compound  space group  system  method  remark  result  measured
delafossite copper indium oxide  -  -  DD-r2SCANH with spin-orbit coupling  -  calculated band gap 2.23 eV  -
ScTaIr2BiSb  No. 82  gap: HSE06, wavelength: 365, period: 100, width: 30, height: 150  an index that was given by hand  with an index that was given by hand  polarization extinction ratio (PER) of the wire grid at 365 nm 65.4 dB; WGP transmittance at 365 nm 58 %; n (film, λ = 365 nm) 3.98; extinction coefficient κ of the film at a wavelength of 365 nm 2.42  -
wurtzite MgS  P63mc  (21-30) surface  r2SCAN  -  surface formation energy 0.66 J/m2  -
(001) CuLiO surface  I4/mmm, #139  -  r2SCAN  -  surface formation energy 0.56 J/m2  -
TiZnLa$_3$S$_7$  P6$_3$, #173  gap: HSE06, wavelength: 589, thickness: 30  an independent-particle absorption spectrum (r2SCAN, shifted to HSE06's gap)  -  calculated blueshift of the optical absorption onset from the electronic band gap 0.01 eV; n(589 nm) 3.66; birefringence value (Δn) at λ = 589 nm 2.589  -
NASICON-type MnTi$_4$P$_6$O$_{24}$  -  -  r2SCAN  -  B$_0$ 117 GPa  -
Sb2Te2Se  P-3m1  -  HSE06  -  calculated minimum direct band gap 0.41 eV  Sb2Te2Se (alloy, R-3m): band gap = 0.42 eV (98 K, FTIR)
Ni$_8$TlF$_{24}$  Pm$\bar{3}$, #200  -  r2SCAN  -  maximum magnetic moment on an individual atom 1.24 μ_B; magnetic polarization J 0.33 T; magnitude of the spin polarization at the Fermi level 100 %; energetic preference for ferromagnetism over the lowest-lying alternative ordering 13 meV per magnetic atom  -
WRh  P4/mmm  -  r2SCAN  -  theoretical density 16.28 g/cm³; ΔE vs. competing phases 40 meV atom⁻¹; atomisation energy per atom 6.86 eV/atom; total density of states (TDOS) at E$_F$ 0.44 per eV per atom  -
boron monosulfide (BS)  P2/m, #10  -  r2SCAN  -  V/N 13.6 Å3/atom  -
MoMgN$_2$  P6$_3$/mmc, #194  -  BSE on r2SCAN  -  linear dichroism in N K-edge XAS 3.56 Mb; E$_{CBM}$ − E$_{peak}$ for the first N K-edge XANES peak (BSE) 0.1 eV  -
Sn$_2$PbGeTe$_4$  Cm, #8  -  r2SCAN+rVV10  -  magnetic moment 0.00 μB/atom  -